Al3BN4 (P3m1) | PBE | lattice parameter a 3.011 Å | cell parameter along the c axis 19.43 Å | density 3.217 g/cm^3 | mean nearest-neighbour (NN) spacing 1.770 Å
Nb3Mo3Co7 (R3m) | LDA | lattice parameter a 4.711 Å | cell parameter along the c axis 25.21 Å | density 10.07 g/cm^3 | mean nearest-neighbour (NN) spacing 2.445 Å | shortest bond length from Mo to its first coordination sphere 2.416 Å | longest Mo–neighbour distance in the first coordination sphere 2.989 Å
GeSiO₄ (C2, no. 5) | PBE | lattice parameter a 5.032 Å | b-axis lattice constant 8.968 Å | cell parameter along the c axis 8.514 Å | density 2.848 g/cm^3 | mean nearest-neighbour (NN) spacing 1.654 Å | conventional-cell β 91.27 deg
Mo₂CoNiP₂ (P6̄2m, no. 189), under 4.5 GPa pressure | PBE | lattice parameter a 5.777 Å | cell parameter along the c axis 7.511 Å | density 8.525 g/cm^3 | mean nearest-neighbour (NN) spacing 2.274 Å | shortest bond length from Ni to its first coordination sphere 2.203 Å | longest Ni–neighbour distance in the first coordination sphere 2.805 Å
Ge5S2Se3 (C2/m), at 1 GPa | r2SCAN | lattice parameter a 12.90 Å | b-axis lattice constant 3.892 Å | cell parameter along the c axis 9.515 Å | density 5.306 g/cm^3 | mean nearest-neighbour (NN) spacing 2.713 Å | shortest bond length from S to its first coordination sphere 2.688 Å
HfSi3O8 (C2) | PBE | lattice parameter a 7.546 Å | b-axis lattice constant 7.669 Å | cell parameter along the c axis 7.603 Å | density 2.949 g/cm^3 | mean nearest-neighbour (NN) spacing 1.653 Å | conventional-cell β 90.01 deg
Cs₃Rb₅MnO₆ (Cc, no. 9) | PBE+U | lattice parameter a 12.75 Å | b-axis lattice constant 7.241 Å | cell parameter along the c axis 17.64 Å | conventional-cell β 90.90 deg
Ti₄CN (I4̄m2, no. 119), +1% (001) biaxial strain | PBEsol | lattice parameter a 4.199 Å | cell parameter along the c axis 8.752 Å | density 4.681 g/cm^3 | mean nearest-neighbour (NN) spacing 2.048 Å | shortest bond length from Ti to its first coordination sphere 2.036 Å | longest Ti–neighbour distance in the first coordination sphere 2.105 Å
CaPbAl4Te8 (P422) | PBE | lattice parameter a 8.215 Å | cell parameter along the c axis 6.757 Å | density 5.010 g/cm^3 | mean nearest-neighbour (NN) spacing 2.765 Å
InGa₇Se₈ (P3m1, no. 156), -3% (0001) biaxial strain | PBE+D3(BJ) | lattice parameter a 3.693 Å | cell parameter along the c axis 32.52 Å | density 5.338 g/cm^3 | mean nearest-neighbour (NN) spacing 2.468 Å | shortest bond length from Se to its first coordination sphere 2.453 Å | longest Se–neighbour distance in the first coordination sphere 2.594 Å
TaSbO₅ (P2/m, no. 10), -2.4% (001) biaxial strain | PBEsol | lattice parameter a 6.107 Å | b-axis lattice constant 3.687 Å | cell parameter along the c axis 7.383 Å | density 7.653 g/cm^3 | mean nearest-neighbour (NN) spacing 1.931 Å | shortest bond length from Sb to its first coordination sphere 1.884 Å
Ba₂ZrTiSe₆ (Pmm2, no. 25), under 3 GPa pressure | PBE | lattice parameter a 5.103 Å | b-axis lattice constant 10.10 Å | cell parameter along the c axis 5.162 Å | density 5.540 g/cm^3 | mean nearest-neighbour (NN) spacing 2.696 Å | shortest bond length from Zr to its first coordination sphere 2.519 Å
Fe₃Au₃O₈ (R32, no. 155) | PBE | lattice parameter a 7.826 Å | cell parameter along the c axis 9.798 Å | density 8.498 g/cm^3 | mean nearest-neighbour (NN) spacing 1.911 Å | shortest bond length from Fe to its first coordination sphere 1.834 Å | longest Fe–neighbour distance in the first coordination sphere 1.934 Å
Hf₃TiSi₈ (C222, no. 21), +2% (001) biaxial strain | PBE | lattice parameter a 8.716 Å | b-axis lattice constant 9.015 Å | cell parameter along the c axis 4.962 Å | density 6.883 g/cm^3 | mean nearest-neighbour (NN) spacing 2.642 Å | shortest bond length from Hf to its first coordination sphere 2.693 Å
GaAl₃PAs₃ (R3m, no. 160) | PBE | lattice parameter a 4.015 Å | cell parameter along the c axis 39.33 Å | density 3.686 g/cm^3 | mean nearest-neighbour (NN) spacing 2.444 Å | shortest bond length from Al to its first coordination sphere 2.389 Å | longest Al–neighbour distance in the first coordination sphere 2.482 Å
Cs2CaSnBr6 (P4/mmm), at 2 GPa | PBE | lattice parameter a 5.683 Å | cell parameter along the c axis 11.36 Å | density 4.090 g/cm^3 | mean nearest-neighbour (NN) spacing 3.058 Å | shortest bond length from Sn to its first coordination sphere 2.842 Å | longest Sn–neighbour distance in the first coordination sphere 2.890 Å
Na₃PS₄ (sodium thiophosphate) (I4̄3m, no. 217), +3% strain applied along the [111] axis | PBEsol | lattice parameter a 6.928 Å | density 2.281 g/cm^3 | mean nearest-neighbour (NN) spacing 2.339 Å | shortest bond length from S to its first coordination sphere 2.059 Å | longest S–neighbour distance in the first coordination sphere 2.073 Å | average transverse strain -1.298 % [lab value: unstrained Na3PS4 (I-43m): a = 6.978 Å (powder); unstrained Na3PS4 (cubic, I-43m): density 2.2 g/cm³ (approximate value)]
Sn2Ge3SSe4 (Cm) | r2SCAN | lattice parameter a 12.70 Å | b-axis lattice constant 5.813 Å | cell parameter along the c axis 9.050 Å | density 5.345 g/cm^3 | mean nearest-neighbour (NN) spacing 2.586 Å | conventional-cell β 131.7 deg
NbWSSe₃ (P3m1, no. 156), -3% (0001) biaxial strain | PBE+D3(BJ) | lattice parameter a 3.212 Å | cell parameter along the c axis 12.67 Å | density 8.002 g/cm^3 | mean nearest-neighbour (NN) spacing 2.505 Å | shortest bond length from Nb to its first coordination sphere 2.558 Å | longest Nb–neighbour distance in the first coordination sphere 2.562 Å
Ga₈Se₇S (P3m1, no. 156), -2.4% (0001) biaxial strain | PBE+D3(BJ) | lattice parameter a 3.661 Å | cell parameter along the c axis 32.02 Å | density 5.104 g/cm^3 | mean nearest-neighbour (NN) spacing 2.432 Å | shortest bond length from Ga to its first coordination sphere 2.363 Å | longest Ga–neighbour distance in the first coordination sphere 2.446 Å
Cd2HgSeTe2 (P3m1), -0.75% biaxial strain in the (0001) plane | r2SCAN | lattice parameter a 4.527 Å | cell parameter along the c axis 11.19 Å | density 6.353 g/cm^3 | mean nearest-neighbour (NN) spacing 2.743 Å | shortest bond length from Te to its first coordination sphere 2.810 Å | longest Te–neighbour distance in the first coordination sphere 2.845 Å
MgZnAsCl, isolated sheet | PBE | lattice parameter a 4.007 Å | mean nearest-neighbour (NN) spacing 2.507 Å | vertical height h between the lowest and highest atoms 3.596 Å | shortest bond length from Mg to its first coordination sphere 2.633 Å | longest Mg–neighbour distance in the first coordination sphere 3.289 Å
hexagonal Ni₂In, under 4.5 GPa pressure | r2SCAN | lattice parameter a 4.233 Å | cell parameter along the c axis 5.137 Å | density 9.677 g/cm^3 | mean nearest-neighbour (NN) spacing 2.485 Å | shortest bond length from Ni to its first coordination sphere 2.444 Å | longest Ni–neighbour distance in the first coordination sphere 2.761 Å [lab value: Ni2In (Ni2In type, P63/mmc) at ambient pressure: a = 4.179, c = 5.131 Å (β form)]
Ni3Sn2Sb2 (C2/m), -3% uniaxial strain along [001] | LDA | lattice parameter a 12.09 Å | b-axis lattice constant 4.053 Å | cell parameter along the c axis 5.014 Å | density 9.101 g/cm^3 | mean nearest-neighbour (NN) spacing 2.526 Å | shortest bond length from Ni to its first coordination sphere 2.465 Å
Na₉Sn₄ (Cmcm, no. 63) | r2SCAN | lattice parameter a 5.388 Å | b-axis lattice constant 9.343 Å | cell parameter along the c axis 28.88 Å | density 3.115 g/cm^3 | mean nearest-neighbour (NN) spacing 3.120 Å | shortest bond length from Na to its first coordination sphere 3.140 Å [lab value: a = 5.42, b = 9.39, c = 29.62 Å (diffraction, on the paper's own axes)]
Hf₂TaS₅Se (P3m1, no. 156), +3% strain applied along the [11̄00] axis | PBE+D3(BJ) | lattice parameter a 3.602 Å | cell parameter along the c axis 17.37 Å | density 6.735 g/cm^3 | mean nearest-neighbour (NN) spacing 2.528 Å | shortest bond length from Ta to its first coordination sphere 2.495 Å | longest Ta–neighbour distance in the first coordination sphere 2.641 Å
cinnabar-type mercury telluride | PBEsol | lattice parameter a 4.507 Å | cell parameter along the c axis 10.17 Å | density 9.142 g/cm^3 | mean nearest-neighbour (NN) spacing 2.743 Å | minimum distance from Hg to any other atom 2.743 Å [lab value: HgTe (coloradoite, F-43m): density 8.09 g/cm³ (given as specific gravity of mineral)]
Sr₂SiCO₆ (R32, no. 155), +1% (0001) biaxial strain | PBE | lattice parameter a 5.530 Å | cell parameter along the c axis 18.00 Å | density 3.253 g/cm^3 | mean nearest-neighbour (NN) spacing 1.656 Å | shortest bond length from Sr to its first coordination sphere 2.509 Å | longest Sr–neighbour distance in the first coordination sphere 2.616 Å
Sr4ScMn2O9 (Fmm2) | PBE+U | lattice parameter a 5.485 Å | b-axis lattice constant 29.22 Å | cell parameter along the c axis 5.547 Å
Sn3Ge4Si3 (Cm) | PBEsol | lattice parameter a 21.40 Å | b-axis lattice constant 4.147 Å | cell parameter along the c axis 5.856 Å | density 4.857 g/cm^3 | mean nearest-neighbour (NN) spacing 2.460 Å | conventional-cell β 105.9 deg
Ru₂Rh (Cmcm, no. 63), -0.8% strain applied along the [100] axis | r2SCAN | lattice parameter a 2.684 Å | b-axis lattice constant 14.11 Å | cell parameter along the c axis 4.293 Å | density 12.46 g/cm^3 | mean nearest-neighbour (NN) spacing 2.643 Å | shortest bond length from Rh to its first coordination sphere 2.643 Å
Ag₃Sb (Pmmn, no. 59), +1% (010) biaxial strain | PBE | lattice parameter a 4.950 Å | b-axis lattice constant 5.967 Å | cell parameter along the c axis 5.440 Å | density 9.206 g/cm^3 | mean nearest-neighbour (NN) spacing 2.975 Å | shortest bond length from Sb to its first coordination sphere 2.984 Å [lab value: Ag3Sb (Pmmn): a = 4.85, b = 5.99, c = 5.24 Å (diffraction, on the paper's own axes); unstrained Ag3Sb (dyscrasite, Pmm2): density 9.74 g/cm³]